Simulation summary

formula; symmetry; experiment; theory; calculated widest gap near the Fermi level [eV]; calculated gap between filled and empty levels [eV]
Si5C3Ge2; C2, no. 5; -; HSE06@PBE; 1.150; 1.150
Cd5SeTe4; Cm; Cd5SeTe4 (alloy, F-43m): band gap = 1.43 eV (photoluminescence); PW91; 0.448; 0.448